Simulation summary

Crystal; Symmetry; System; measured; Theory; Remark; Result
(101)-oriented tetragonal Sc₄Zn surface; I4/mmm; 9.6 Å thick film; -; HSE; -; calculated Eg 0.00 eV
(110)-oriented cubic IrLiSbSc surface; F4̄3m; 9.0 Å thick film; -; vdW-DF-C09; doubtful: it includes the strain energy of another functional's geometry; γ_surf 1.52 J m⁻²
LaZn2In; Pmma; -; -; GGA-PBEsol; -; calculated Eg 0.00 eV
(100)-oriented monoclinic AuNiSn₃ surface; P2₁/c; 13.1 Å thick film; -; GGA-PBEsol; -; γ_surf 0.51 J m⁻²
tetragonal Mg₇NiO₈; P4/mmm; neutral oxygen vacancy (VO) (site 3 of 4), periodic cell with 32 atoms; -; PBEsol+DMFT; -; "largest persistent d-electron local moment in the paramagnet 1.890 μ_B; largest instantaneous d-electron local moment 1.919 μ_B"
Nb2PtGa3; P63/mmc; -; -; GGA-PBEsol; -; frequency of the lowest Γ-point optical mode (negative values denote imaginary frequencies) 58.28 cm⁻¹
(100)-oriented tetragonal ordered Sn₀.₈Ge₀.₂Te surface; I4; 4.9 Å thick film; -; HSE12; doubtful: the k-mesh, or the interpolation on it, may be too coarse; calculated Eg 1.10 eV
MoCuAl4; P4/mmm; Cr substituting for Mo, 1 in 4; -; optB88-vdW; doubtful: it includes the strain energy of another functional's geometry; substitution energy E_sub 0.39 eV
scheelite-type CaMoO4; I41/a; Lu substituting for Ca, 12.5% Lu; undoped CaMoO4 (I41/a): band gap 4.76 eV (single crystal, optical absorption edge); r2SCAN+rVV10; -; "calculated widest gap in the density of states around EF 3.395 eV; calculated HOMO-LUMO energy gap ΔEHL 0.000 eV"
CuInSeS; Cc; -; -; TM; doubtful: it includes the strain energy of another functional's geometry; formation energy -0.41 eV per atom
monoclinic AsGeSc₄Te₂; P2/m; -; -; WC; -; density of states within about 0.4 eV of the Fermi energy 0.362 states/eV per atom
RhSbS; P213; -; -; DFT-LDA; -; "calculated widest gap in the density of states around EF 0.905 eV; calculated HOMO-LUMO energy gap ΔEHL 0.905 eV"
triclinic Ag₅Sn₂; P1̄; gold on the silver site (AuAg) (next to 8 Ag and 4 Sn), site fraction 1/20; -; GGA-PBEsol; -; density of states within about 0.4 eV of the Fermi energy 0.305 states/eV per atom
InGa2AlAs4; Amm2; neutral Ga-on-As antisite (next to 2 Ga and 2 In), 64-atom cell; -; r²SCAN; -; "average outward displacement of the defect's nearest neighbors -0.031 Å; largest host-atom relaxation distance 0.344 Å"
trigonal GeNi₄SiSr₂; P3̄m1; neutral antisite silicon on the nickel sublattice (SiNi) (next to 3 Ge and 3 Ni), periodic cell with 32 atoms; -; r²SCAN; -; density of states within about 0.4 eV of the Fermi energy 0.540 states/eV per atom
(100)-oriented tetragonal HfSiTa surface; P4/nmm; 9.5 Å thick film; -; r²SCAN; -; WF 4.23 eV
(101̄0)-oriented hexagonal Pd₂Sn₃Y₃ surface; P6̄2m; 6.5 Å thick film; -; HSE; doubtful: it includes the strain energy of another functional's geometry; γ_surf 1.34 J m⁻²
tetragonal NiRh₂Zn₃; P4/mmm; -; -; WC; -; density of states within about 0.4 eV of the Fermi energy 0.663 states/eV per atom
triclinic S₅Te₂Zn₇; P1; antimony on the sulfur site (SbS) (site 3 of 5), site fraction 1/10; -; r²SCAN; -; substitution energy E_sub 2.96 eV
(112̄0)-oriented trigonal As₂K₂PbSn surface; P3m1; 8.4 Å thick film; -; rev-vdW-DF2; doubtful: it includes the strain energy of another functional's geometry; γ_surf 0.49 J m⁻²
cubic PbPdTh; F4̄3m; iridium on the palladium site (IrPd), site fraction 1/8; -; MACE-MPA-0 (machine-learned potential); -; substitution energy E_sub 0.48 eV
Y6In2N; Fm-3m; (111) surface, 5.5 Å film; -; HSE; -; calculated Eg 0.00 eV
triclinic Br₂PdSe₆; P1̄; sulfur on the bromine site (SBr), site fraction 1/6; -; MACE-MPA-0+D3(BJ) (machine-learned potential); -; substitution energy E_sub 1.22 eV
Bi3Sb2Te2; C2/m; (100) surface, 7.2 Å film; -; MVS; -; density of states within about 0.2 eV of the Fermi energy 0.550 states/eV per atom
cubic AlCu₁₂Ge₃; Im3̄m; -; -; GGA-PBEsol; -; mean atomic volume 12.2 Å³ per atom
(010)-oriented orthorhombic NTiZr₂ surface; Immm; 4.1 Å thick film; -; PBEsol+DMFT; -; "largest persistent d-electron local moment in the paramagnet 0.158 μ_B; largest instantaneous d-electron local moment 1.619 μ_B; quasiparticle mass renormalisation 1.132"
hexagonal B₂In₃Rh₆Sn₂; P6̄2m; -; -; PBEsol+DMFT; -; "largest persistent d-electron local moment in the paramagnet 0.048 μ_B; largest instantaneous d-electron local moment 1.192 μ_B"
(110)-oriented antifluorite Li₂S surface; Fm3̄m; 4.0 Å thick film; -; vdW-DF; doubtful: it includes the strain energy of another functional's geometry; γ_surf 0.64 J m⁻²
Sc2In3; P4/m; neutral In vacancy (next to 8 In and 4 Sc), 30-atom cell; -; r2SCAN+SOC; -; density of states within about 0.4 eV of the Fermi energy 0.624 states/eV per atom
TiSi2; P3212; Pb substituting for Si, 1 in 18; -; DFT-LDA; -; density of states within about 0.4 eV of the Fermi energy 0.445 states/eV per atom
(010)-oriented monoclinic Al₄Cu₂Ti₃ surface; C2/m; 6.4 Å thick film; -; AM05; doubtful: it includes the strain energy of another functional's geometry; γ_surf 2.04 J m⁻²
orthorhombic CsHg₂InTe₄; I222; neutral interstitial mercury (Hgᵢ), 32-atom host supercell, chemical potentials taken from the elemental phases; -; PET-OMat-S (machine-learned potential); -; formation energy E_f 0.06 eV